tetragonal Sr2MgO2Cl2 (space group I4/mmm) / HSE06 / calculated least direct gap 5.59 eV
monoclinic Sc5Ga3 (space group C2/m) / r²SCAN / energy of formation -0.60 eV/atom; vs expt.: Sc5Ga3 (P63/mcm): formation enthalpy = -475 kJ/mol (give or take 0.021, by high-temperature direct synthesis calorimetry)
orthorhombic Ra2MnSiO6 (space group Pmc21) / r2SCAN+U / energy of formation -2.82 eV/atom
rhombohedral CdMnO2 (space group R-3m) / r2SCAN+U / density 6.88 g/cm³ / energy above competing phases 17 meV/atom
trigonal KLaHf2S6 (space group P-31m) / r²SCAN / energy of formation -1.92 eV/atom
BaLaAlTiO6 (space group R3m) / r²SCAN / energy of formation -3.48 eV/atom
BiB3O3S3 (space group R3), temperature: 300, carriers: electrons, doping: 19 / AMSET in r2SCAN with spin-orbit coupling / Seebeck coefficient with 10¹⁹ electrons per cm³ at 300 K by AMSET -271 μV/K
orthorhombic SrNi5Ge3 (space group Cmcm), without spin polarization / r²SCAN / density 7.39 g/cm³ / cohesive energy 4.51 eV/atom / states at Fermi level 0.476 per eV per atom
orthorhombic W4GeTe (space group Pmma) / PBE / volume 19.2 Å³/atom
tetragonal ThSbAs (space group P4/nmm) / PBE / volume 26.7 Å³/atom
monoclinic Co2Ga2Se2S3 (space group C2) / r²SCAN / density 4.44 g/cm³ / energy above competing phases 31 meV/atom / cohesive energy 3.84 eV/atom
orthorhombic LaYO3 (space group Pnma) / PBE / net moment 0.00 μB/atom
hexagonal V2FeBe3 (space group P63/mmc), without spin polarization / r²SCAN / energy of formation -0.12 eV/atom
rhombohedral MgV(BO3)2 (space group R-3) / r2SCAN+U / largest atomic moment 0.84 μB / magnetisation 0.13 T / lead of parallel spins over the best other order 1 meV per magnetic atom
CaCO3 (space group C2/c) / r²SCAN / density 2.68 g/cm³ / cohesive energy 6.06 eV/atom; vs expt.: CaCO3 (R-3c): cohesive energy = 2849.3 kJ/mol (298 K, enthalpy of atomisation at 298.15 K); CaCO3 (calcite, R-3c): density = 2.7 g/cm³
tetragonal Er2CuO4 (space group I4/mmm) / r²SCAN / volume 11.9 Å³/atom